| Crystal | Symmetry | experimental value | Method | Atomic volume [Å3/atom] |
|---|---|---|---|---|
| alpha-caesium antimony chloride | P321 | volume = 33.68 Å³/atom (diffraction) | BEEF-vdW | 36.6 |